Simulation summary

[PBE] ZnSnBi₂ (R3m, no. 160): DOS within ~0.2 eV of EF = 0.178 states/eV per atom, mean Fermi speed = 5.658 10⁵ m/s
[PBE+D3] ordered Mg₀.₂₅Cd₀.₂₅Zn₀.₅O (P4mm, no. 99): ΔE relative to the P4/mmm configuration = 1.501 meV/atom
[r2SCAN+D3(BJ)] ordered Ga₀.₅Al₀.₅As (P3̄m1, no. 164): calculated VBM–CBM gap = 0.00 eV
[LDA] arsenic anhydride (As₂O₅) (Fdd2, no. 43), (100) biaxial strain, ε = +1.2%: electron band mass = 0.66 m₀
[PW91] GaBP₂ (R3m, no. 160): volume = 16.4 Å³/atom
[r2SCAN] Ge2Si (C2/m): Hill-averaged shear modulus GH = 60.07 GPa, E_Hill = 144.8 GPa, polycrystalline Poisson's ratio ν (Hill average) = 0.206, empirically estimated Vickers hardness = 9.070 GPa, longitudinal acoustic velocity (polycrystalline average) = 6.080 km/s
[PBE] InBN₂ (P3m1, no. 156): hole effective mass (harmonic mean over directions) = 0.388 m₀
[SevenNet-0 (machine-learned potential)] YLaSi₂O₇ (C2, no. 5): lowest optical phonon frequency at Γ (imaginary shown as negative) = 66.16 cm-1
[HSE06] ScSbSe₂Te, ultrathin sheet (remark: doubtful): EA = 3.78 eV
[r2SCAN+rVV10] ordered Sn₀.₂₅Si₀.₇₅ (P3m1, no. 156): DOS within ~0.4 eV of EF = 0.140 states/eV per atom
[MACE-MPA-0 (machine-learned potential)] CsMnI3 (P63/mmc), +1% biaxial strain in the (0001) plane: volume = 43.5 Å³/atom [observed: unstrained CsMnI3 (P63/mmc): volume 40.42 Å³/atom (diffraction)]
[r2SCAN] Ti (Fm-3m): volume = 17.3 Å³/atom [observed: Ti (P63/mmc): volume 17.66 Å³/atom (diffraction)]
[SevenNet-0 (machine-learned potential)] InGaAlP3 (P3m1), on the lattice of InGaAlAs3: C44 = 29.07 GPa, polycrystalline Poisson's ratio ν (Hill average) = 0.157, longitudinal acoustic velocity (polycrystalline average) = 4.821 km/s, vt (polycrystal) = 3.075 km/s, ΘD (elastic) = 341.6 K
[PBE+D3(BJ)] ordered W₀.₅Mo₀.₅SSe (Pm, no. 6), (001) biaxial strain, ε = -1%: hole effective mass (harmonic mean over directions) = 0.871 m₀, strain energy per atom = 3.037 meV/atom, mean in-plane stress (negative in compression) = -2.663 GPa
[PBEsol] BaPbTi₂O₆ (Pmm2, no. 25) (remark: doubtful): electron band mass = 0.68 m₀
[PBEsol] MoSi₂C₃ (P3m1, no. 156), (0001) biaxial strain, ε = +1.5%: volume = 11.4 Å³/atom